DFT results

According to PET-OMat-S (machine-learned potential), RbScTe2 (space group R-3m) has a volume of 34.8 Å³ per atom.
At the DFT-PBEsol level, MoCo2Ti (space group P4/mmm) (at 10 GPa) shows a volume of 12.0 Å³ per atom.
At the PET-MAD-S 1.6 (machine-learned potential) level, zinc-blende magnesium telluride (-3% uniaxial strain along [111]) shows a volume of 33.3 Å³ per atom. As measured, unstrained MgTe (P63mc) has a volume of 33.00 Å³/atom (diffraction).
At the r²SCAN+rVV10 level, Sb4Se7Si (space group P-3m1) shows a volume of 26.0 Å³ per atom.
According to DFT-PBEsol, Co4FeGa2Mn (space group R-3m) (R-3m order with 50% unlike pairs) has a volume of 11.3 Å³ per atom.
At the vdW-DF-cx level, Cl2HNa (space group Pnnm) shows a volume of 20.9 Å³ per atom.
At the SevenNet-0 (machine-learned potential) level, CrSn2 (space group P6222) (+0.75% biaxial strain in the (0001) plane) shows a volume of 22.2 Å³ per atom. Experiment gives unstrained CrSn2 (Fddd) a volume of 19.60 Å³/atom (diffraction).
At the TPSS level, O6SrTeZr (space group P312) shows a volume of 15.3 Å³ per atom.
At the rev-vdW-DF2 level, ε-molybdenum trioxide shows a volume of 12.8 Å³ per atom. Experimentally, MoO3 (Pnma) has a volume of 12.68 Å³/atom (diffraction).
According to DFT-PBEsol, La6UO12 (space group R-3) (+1% biaxial strain in the (0001) plane) has a volume of 16.4 Å³ per atom. Measurements on unstrained La6UO12 (R-3) find a volume of 16.62 Å³/atom (diffraction).
According to DFT-PBEsol, C3Cr2Mo2 (space group C2/m) (-0.75% uniaxial strain along [010]) has a volume of 10.3 Å³ per atom.
At the DFT (LDA) level, Pt2ReSSe5 (space group P3m1) shows a volume of 19.1 Å³ per atom.
At the DFT (LDA) level, CaCu3O4 (space group Pm-3n) shows a volume of 10.1 Å³ per atom.
According to PET-OMAD-S (machine-learned potential), Mg4SnSiO8 (space group P3m1) (+2% uniaxial strain along [1-100]) has a volume of 11.4 Å³ per atom.
At the HSE12s level, Fe7Ru (space group Fm-3m) shows a volume of 13.6 Å³ per atom.
According to SevenNet-l3i5 (machine-learned potential), AuCu5Sn2 (space group Amm2) (-0.75% biaxial strain in the (001) plane) has a volume of 15.5 Å³ per atom.
According to DFT-r2SCAN, F6MgTc (space group R-3) (at 20 GPa) (remark: doubtful: two programs disagree under PBEsol) has a volume of 9.8 Å³ per atom.
At the SevenNet-0+D3(BJ) (machine-learned potential) level, cubic potassium tantalate (started as P4mm) shows a volume of 12.9 Å³ per atom. Experimentally, KTaO3 (Pm-3m) has a volume of 12.69 Å³/atom (298 K, diffraction).
According to MACE-MPA-0 (machine-learned potential), TiV2W (space group Immm) (-3% biaxial strain in the (100) plane) has a volume of 14.5 Å³ per atom.
At the rev-vdW-DF2 level, S4Se2VZr2 (space group P3m1) shows a volume of 22.1 Å³ per atom.
According to HISS, GdNiO2 (space group P4/mmm) has a volume of 11.9 Å³ per atom.
At the DFT-PBEsol level, Cu2SnS2Te (space group Imm2) shows a volume of 22.1 Å³ per atom.
According to PET-OMat-S (machine-learned potential), AlKSeTe (space group I212121) has a volume of 33.9 Å³ per atom.
According to DFT-r2SCAN, Rb2CuNiCl6 (space group P-3m1) has a volume of 24.8 Å³ per atom.
At the SevenNet-l3i5 (machine-learned potential) level, BiCaPd6 (space group Cmmm) (Cmmm order) shows a volume of 17.7 Å³ per atom.
At the SevenNet-l3i5 (machine-learned potential) level, AuPt5 (space group Cmmm) shows a volume of 16.1 Å³ per atom.
According to HSE03, β-polonium has a volume of 36.4 Å³ per atom. Experiment gives it a volume of 36.61 Å³/atom (diffraction).
According to vdW-DF3-opt1, GeO4Si (space group Cmmm) has a volume of 8.6 Å³ per atom.
At the DFT-PBEsol level, As3B2Ga2Sb (space group P3m1) (+1% biaxial strain in the (10-10) plane) shows a volume of 19.2 Å³ per atom.
At the PET-OMAD-S (machine-learned potential) level, GePt2SbSr (space group P4/nmm) shows a volume of 21.1 Å³ per atom.
At the DFT-PBEsol level, TaAs2 (space group C2/m) shows a volume of 17.7 Å³ per atom.
According to DFT-PBEsol, Cd3HgS4 (space group R-3m) has a volume of 19.9 Å³ per atom.